First-principles data

When monoclinic Y4Si5Ge (C2/m, No. 12) (uniaxial strain ε = +1% along [001]) is calculated with MACE-MPA-0 (machine-learned potential), the atomic volume is 21 Å3/atom.

When triclinic SiO2 (P1, No. 1) (uniaxial strain ε = -1% along [100]) is calculated with PBEsol (remark: doubtful: it relaxed to a cell whose proportions differ from the given one's by over 8%), the atomic volume is 17 Å3/atom. In experiments on unstrained SiO2 (P1), the volume is 14.74 Å³/atom (diffraction).

We ran PET-OMat-S (machine-learned potential) on tetragonal VRuCoGa (P4mm, No. 99) and found that its atomic volume is 13 Å3/atom.

When σ-Ta2Al ((110) in-plane biaxial strain of +2.4%) is calculated with r2SCAN, the atomic volume is 18 Å3/atom.

We ran r2SCAN on cubic Fe4Co8In3Ga (Pm-3m, No. 221) and found that its atomic volume is 13 Å3/atom.

When orthorhombic Zn2OCl2 (Fddd, No. 70) is calculated with r2SCAN, the atomic volume is 17 Å3/atom.

When orthorhombic Ta3W3Ti2 (Immm, No. 71) (4 GPa) is calculated with EAM (force field), the atomic volume is 17 Å3/atom.

When NaBrF2 (R-3m) is calculated with LDA, the atomic volume is 17 Å3/atom.

When orthorhombic Pt5Ru2Al7 (Cmmm, No. 65) is calculated with PBEsol, the atomic volume is 14 Å3/atom.

We ran PET-OMat-S (machine-learned potential) on Pt3B2 (Imma) and found that its atomic volume is 13 Å3/atom.

When Ti2Sn (P63/mmc) (-1.5% uniaxial strain along [11-20]) is calculated with PET-MAD-S 1.6 (machine-learned potential), the atomic volume is 18 Å3/atom. As measured, unstrained Ti2Sn (P63/mmc) has a volume of 17.81 Å³/atom (diffraction).

When Y7In2Se3 (C2/m) (+3% biaxial strain in the (001) plane) is calculated with PBEsol, the atomic volume is 27 Å3/atom.

When tetragonal Hf5Cd4Al (P4/mmm, No. 123) ((001) in-plane biaxial strain of +0.5%) is calculated with r2SCAN, the atomic volume is 20 Å3/atom.

When tetragonal BaSrCa2Te8 (P422, No. 89) is calculated with PBEsol, the atomic volume is 33 Å3/atom.

When monoclinic RuO4 (C2/c, No. 15) ((001) in-plane biaxial strain of -1%) is calculated with r²SCAN+D3(BJ), the atomic volume is 14 Å3/atom.

When Zn4SSe2Te (C222) is calculated with PET-OMat-S (machine-learned potential), the atomic volume is 24 Å3/atom.

When trigonal Cd2Hg4Se3Te3 (P3m1, No. 156) is calculated with Stillinger-Weber (force field), the atomic volume is 31 Å3/atom.

When Er2TeS (R-3m) is calculated with PBEsol, the atomic volume is 24 Å3/atom.

When trigonal VSn3SSe7 (P3m1, No. 156) is calculated with HSE06+D3(BJ), the atomic volume is 23 Å3/atom.

We ran PBEsol on YIrAl6 (P4/mmm) and found that its atomic volume is 19 Å3/atom.

When PbGe3 (P-4m2) (-0.5% biaxial strain in the (110) plane) is calculated with WC, the atomic volume is 27 Å3/atom.

When tetragonal TaNbCo4Mo2 (P-4m2, No. 115) ((001) in-plane biaxial strain of +1%) is calculated with PET-OMat-S (machine-learned potential), the atomic volume is 14 Å3/atom.

When tetragonal Bi2VAsO8 (I-4, No. 82) is calculated with PBEsol, the atomic volume is 13 Å3/atom.

When orthorhombic CoGaGe (Pnma, No. 62) is calculated with r2SCAN, the atomic volume is 14 Å3/atom.